Compound  Symmetry  System  Method  Remark  Result  expt.
ordered YOCl0.5Br0.5  P4mm, no. 99  with the lattice vectors of La2O2ClBr  HSE06 hybrid DFT  -  calculated smallest direct gap 5.512 eV  -
ordered In0.5Ga0.5Se0.75Te0.25  R3m, no. 160  -  r2SCAN+D3(BJ)  -  lowest optical phonon at the zone centre (negative if imaginary) 17.74 cm⁻¹  -
Ga2AlPSb2  P3m1, no. 156  -  HISS  -  shear modulus (Hill average) 41.90 GPa; Young's modulus (Hill average) 104.1 GPa; elastic constant C11 126.0 GPa; elastic constant C12 36.78 GPa; elastic constant C13 33.57 GPa; elastic constant C33 145.9 GPa  -
In2Al5As4Bi3  R3m, no. 160  -  PET-MAD-S 1.6 (machine-learned potential)  -  shear modulus (Hill average) 26.87 GPa; Young's modulus (Hill average) 68.94 GPa; elastic constant C11 90.65 GPa; elastic constant C12 33.75 GPa; elastic constant C13 30.84 GPa; elastic constant C33 105.0 GPa  -
ZrPd2Au  I4/mmm, no. 139  at 5 GPa  EAM (force field)  without LO-TO splitting  highest zone-center phonon frequency 210 cm-1  -
ZrNiSi  Imma, no. 74  -  HSE06 hybrid DFT  -  elastic Debye temperature 537.4 K  -
AuC2N3  Cmcm  -  HSE06+BSE  -  binding energy of the lowest direct exciton 0.561 eV; refractive index at 589 nm with excitons 2.345  -
Ni5Tl  Cmmm, no. 65  -  PBEsol+SOC  -  density of states within about 0.2 eV of the Fermi level 1.497 states/eV per atom; largest spin moment on one atom 0.326 μB; largest orbital moment on one atom, in size 0.035 μB  -
Heusler VNi2Ga  -  -  N12  without LO-TO splitting  highest zone-center phonon frequency 220 cm-1  -
EuLiSF  P4/nmm, no. 129  -  HSE06 hybrid DFT  -  shear modulus (Hill average) 33.64 GPa; Young's modulus (Hill average) 83.32 GPa; elastic constant C11 113.6 GPa; elastic constant C12 19.33 GPa; elastic constant C13 34.06 GPa; elastic constant C33 78.41 GPa  -
indium monosulfide  Pnnm, no. 58  +1% (100) biaxial strain, out-of-plane dimension fixed  DFT (PBEsol)  -  energy relative to the unstrained cell 1.654 meV/atom; mean in-plane stress, positive in tension 1.120 GPa  -
BaSeBr  Immm  -4.5% uniaxial strain along [010]  r2SCAN meta-GGA  -  longest distance from Se to its first shell of neighbours 2.405 Å; mean transverse strain 1.387 %  -
PbSnSSe  P21/m, no. 11  -  PET-OMAD-S (machine-learned potential)  -  bulk modulus 52 GPa  -
Ti3Al5  Cmmm  -  HSE06 hybrid DFT  -  density of states within about 0.2 eV of the Fermi level 0.482 states/eV per atom  -
ordered Mg0.25Cd0.5Hg0.25S0.25Se0.75  Pm, no. 6  -  DFT (PBEsol)  -  hole mass (harmonic mean over directions) 0.185 m_e; shear modulus (Hill average) 15.32 GPa; Young's modulus (Hill average) 41.89 GPa; highest zone-centre vibration of the computed cell 312.7 cm⁻¹; energy of mixing from Cd3HgSSe3 and Mg3HgSSe3 in the Amm2 structure 0.363 meV/atom; Poisson's ratio (Hill average) 0.367  -
K2AcSbSe4  P2/m, no. 10  -  r2SCAN meta-GGA  -  lowest optical phonon at the zone centre (negative if imaginary) -72.34 cm⁻¹; mean electronic relative permittivity 6.402; long-wavelength refractive index (mean over directions) 2.530  -
PbSi4C5  I-4m2, no. 119  -  DFT (PBEsol)  -  formation energy 0.18 eV/atom  -
La3SnO  Pm-3m, no. 221  -  OFR2  -  volume 25.1 Å³/atom  -
strontium indate  P21, no. 4  -  r2SCAN meta-GGA  -  lowest optical phonon at the zone centre (negative if imaginary) 45.59 cm⁻¹; mean electronic relative permittivity 4.005; long-wavelength refractive index (mean over directions) 2.001  -
CaYCuAl  F-43m, no. 216  -  DFT (PBEsol)  -  volume 22.3 Å³/atom  -
tetragonal palladium(II) oxide  P42/mmc, no. 131  uniaxial [001] strain of +3%  r2SCAN meta-GGA  -  mean transverse strain -1.383 %  -
thortveitite-type calcium pyroarsenate  -  -  DFT (PBEsol)  without LO-TO splitting  highest zone-center phonon frequency 898 cm-1  -
YNiGe2  R-3m, no. 166  -  PET-OMat-S (machine-learned potential)  -  shear modulus (Hill average) 47.21 GPa; Young's modulus (Hill average) 122.1 GPa; elastic constant C11 187.9 GPa; elastic constant C12 69.14 GPa; elastic constant C13 67.27 GPa; elastic constant C33 120.9 GPa  -
Pb3CdSe2Te2  R3m, no. 160  -  DFT (PBEsol)  -  hole mass (harmonic mean over directions) 0.466 m_e  -
MoNi3  Pmmm, no. 47  -  RPA@r2SCAN  -  energy relative to the I4/mmm structure 47.73 meV/atom  -
LaAg2Sn2  I4/mmm  -  DFT (PBEsol)  -  Drude plasma energy (mean over directions) 3.898 eV; Drude plasma energy (in the basal plane) 4.072 eV; Drude plasma energy (along c) 3.524 eV; resistivity times mean free path, ρλ (mean over directions) 23.94 10⁻¹⁶ Ω m²; resistivity times mean free path, ρλ (in the basal plane) 24.08 10⁻¹⁶ Ω m²; resistivity times mean free path, ρλ (along c) 23.68 10⁻¹⁶ Ω m²  -
CuPdAg4  Pmmm  -  HSE06 hybrid DFT  -  calculated band gap 0.00 eV  -
TiMoPd  P4/nmm, no. 129  -  HSE06 hybrid DFT  -  bulk modulus 190 GPa  -
hcp Co  P63/mmc  +1% uniaxial strain along [1-100]  r2SCAN meta-GGA  -  density of states within about 0.2 eV of the Fermi level 0.773 states/eV per atom; spin polarisation near the Fermi level -67.92 %; largest spin moment on one atom 1.828 μB; energy relative to the unstrained cell 0.686 meV/atom; uniaxial stress, positive in tension 2.122 GPa  unstrained Co (P63/mmc): ordered moment = 1.71 μB (powder, for Co)
LaCo3Pd2  Cmmm, no. 65  uniaxially strained by -3% along [010], zero transverse strain  DFT (PBEsol)  without LO-TO splitting  highest zone-center phonon frequency 312 cm-1  -
NbCoSi  F-43m, no. 216  uniaxial [111] strain of +3%  PET-OMat-S (machine-learned potential)  -  energy relative to the unstrained cell 9.701 meV/atom; uniaxial stress, positive in tension 6.795 GPa  -
Nb3W  Pm-3n, no. 223  applied [001]–[110] shear of +2.25%  PET-OMat-S (machine-learned potential)  -  energy relative to the unstrained cell 1.334 meV/atom; shear stress 1.036 GPa  -